First-principles data

According to HSEsol, the (11-20) surface of MgAcReO6 in P312 (7.9 Å film) has an ionization energy of 7.33 eV.
At the DFT (r2SCAN) level, a neutral Hf vacancy (site 1 of 2) in Hf2CSn in R3m (28-atom cell) shows a density of states within about 0.4 eV of the Fermi level of 0.324 states/eV per atom.
At the PET-MAD-S 1.6 (machine-learned potential) level, a neutral Pt vacancy defect (v_Pt) in W2Ir9Pt in #123 (48-atom supercell, referenced to the pure elements) shows a defect formation energy of 1.43 eV.
According to DFT (PBEsol), the (100) surface of UO3 in P212121 (10.4 Å film) has an electron affinity of 5.32 eV.
According to optPBE-vdW, the (11-20) face of SrCuSb in #194 (6.7 Å thick layer) has an electron affinity of 3.68 eV.
According to DFT (r2SCAN), O substituting for N (O_N) in BaCo2N2 in #140 (substitution level 1/12) has a substitution energy of -1.28 eV.
According to hybrid DFT (HSE06), the (001) face of Sc3Mo4 in #139 (12.6 Å thick layer) has a calculated band gap of 0.00 eV.
According to PBEsol+DMFT, the (100) face of GdCoSi3 in #107 (4.0 Å thick layer) has a largest lasting moment of a d shell in the paramagnet of 0.316 μB, a largest instantaneous moment of a d shell of 1.403 μB and a mass enhancement of the quasiparticles of 1.313.
According to r²SCAN+D3(BJ)-ATM, the (100) surface of Rb4IrO4 in I4/m (4.1 Å film) (remark: not the ground state; doubtful: it includes the strain energy of another functional's geometry) has a surface energy of 0.53 J/m2.
At the DFT (r2SCAN) level, Mo9PtNiCu in #99 shows a density of states within about 0.4 eV of the Fermi level of 0.732 states/eV per atom.
At the DFT (PBEsol) level, the (11-20) face of Co6PdNi in #156 (6.3 Å thick layer) shows a density of states within about 0.2 eV of the Fermi level of 1.143 states/eV per atom, a spin polarisation near the Fermi level of -71.42 % and a largest spin moment on one atom of 1.985 μB.
At the DFT (r2SCAN) level, the (010) face of Nb5Al in #65 (13.6 Å thick layer) shows a density of states within about 0.2 eV of the Fermi level of 0.951 states/eV per atom.
According to N12, the (11-20) face of Mg2CdHgSe4 in #156 (6.4 Å thick layer) has an electron affinity of 3.67 eV.
At the DFT (r2SCAN) level, Na substituting for Y (15-fold site) in Y5Si3 in P63/mcm (1 in 20) shows a density of states within about 0.4 eV of the Fermi level of 0.556 states/eV per atom.
According to DFT (r2SCAN), Ti substituting for Nb (Ti_Nb) (next to 8 Mo and 6 Nb) in Nb4Mo5 in #164 (substitution level 1/16) has a density of states within about 0.4 eV of the Fermi level of 0.591 states/eV per atom.
According to HSE06+BSE, a free-standing 2D crystal of SnTeS4 in #12 (1 ML) has a binding energy of the lowest direct exciton of 0.494 eV and an energy of the lowest bright exciton of 1.323 eV.
At the r²SCAN+rVV10 level, the (11-20) face of NiCo2Ge2 in #187 (3.9 Å thick layer) (remark: not the ground state; doubtful) shows a spin polarisation near the Fermi level of -4.91 %.
At the PET-OMAD-S (machine-learned potential) level, Sc2Nb3C4 in #12 shows an energy of formation of -0.70 eV/atom.
According to DFT (r2SCAN), Ge substituting for C (Ge_C) (site 4 of 6) in Zr2Ta2AlC3 in #156 (substitution level 1/24) has a substitution energy of 4.14 eV.
According to optB88-vdW, a neutral Sn-on-Te antisite (site 1 of 4) in Pb2SnSeTe2 in P1 (24-atom cell, from the pure elements) (remark: doubtful: it includes the strain energy of another functional's geometry) has a defect formation energy of 1.53 eV.
At the DFT (r2SCAN) level, Ba substituting for Rb (Ba_Rb) in Rb2VCl4Br2 in #139 (substitution level 1/8) (remark: doubtful: the cells may be in different spin or electronic states, so their differences needn't come from the stated change) shows a substitution energy of -3.82 eV.
According to DFT (r2SCAN), the (100) face of IrSn4 in #125 (6.3 Å thick layer) (remark: doubtful) has a calculated band gap of 0.00 eV. When bulk IrSn4 (I41/acd) is measured, the band gap is 0 eV (a metal, no gap).
At the hybrid DFT (HSE06) level, the (10-10) face of GaAl2C in #194 (7.9 Å thick layer) (remark: doubtful) shows a work function of 4.21 eV.
According to BEEF-vdW, Cl substituting for S (Cl_S) (site 5 of 6) in HgZn5S6 in #156 (substitution level 1/24) (remark: doubtful: it includes the strain energy of another functional's geometry) has a substitution energy of 0.78 eV.
According to DFT-LDA, a free-standing 2D crystal of Sn2Pt2SSe7 in #8 (2 ML) (remark: doubtful) has an electron affinity of 4.94 eV.
At the PET-OMat-S (machine-learned potential) level, Mn5Fe2 in #15 shows a shear modulus (Hill average) of 106.9 GPa, a Young's modulus (Hill average) of 260.3 GPa, a Poisson's ratio (Hill average) of 0.217, a longitudinal speed of sound in a polycrystal of 5.847 km/s, a transverse speed of sound in a polycrystal of 3.514 km/s and an elastic Debye temperature of 527.0 K.
According to r²SCAN+rVV10, Ca3MnN4 in Pmn21 has a density of states within about 0.4 eV of the Fermi level of 0.270 states/eV per atom, a spin polarisation near the Fermi level of 99.78 % and a largest spin moment on one atom of 0.915 μB.
According to hybrid DFT (HSE06), the (10-10) face of TiIr3 in #194 (9.5 Å thick layer) has a work function of 4.34 eV.
At the DFT-LDA level, Ba substituting for K in KNaLi2S2 in P4mm (1 in 4) (remark: doubtful: it includes the strain energy of another functional's geometry) shows a substitution energy of 0.49 eV.
According to rSCAN, the (110) face of MgAgP in #216 (10.7 Å thick layer) has an electron affinity of 4.06 eV.
At the DFT (PBEsol) level, a neutral Zn vacancy defect (v_Zn) in La5Ru2Zn in #69 (32-atom supercell, referenced to the pure elements) (remark: doubtful: it relaxed to a cell whose proportions differ from the given one's by over 8%) shows a defect formation energy of 1.01 eV.
At the DFT-LDA level, SnGe2SiSe8 in #3 shows a calculated widest gap near the Fermi level of 1.607 eV and a calculated gap between filled and empty levels of 1.607 eV.